Q: What does optB88-vdW give for CdI2-type SiS2 (uniaxial strain ∥ [11-20]: -0.5%)?
A: The cell volume per atom is 18 A^3/atom.
Experimentally, unstrained SiS2 (I-42d) has a volume of 21.34 Å³/atom (diffraction).

Task: estimate the PET-OMat-S (machine-learned potential) result for NiSiGe [F-43m].
Answer: cell volume per atom 15 A^3/atom

Q: What does rVV10 give for Hf3InN [Pm-3m]?
A: The cell volume per atom is 18 A^3/atom.

Q: What does PET-OMAD-S (machine-learned potential) give for MgZn2SSe2 [I-4m2] (under biaxial strain of +1% in the (100) plane)?
A: The cell volume per atom is 23 A^3/atom.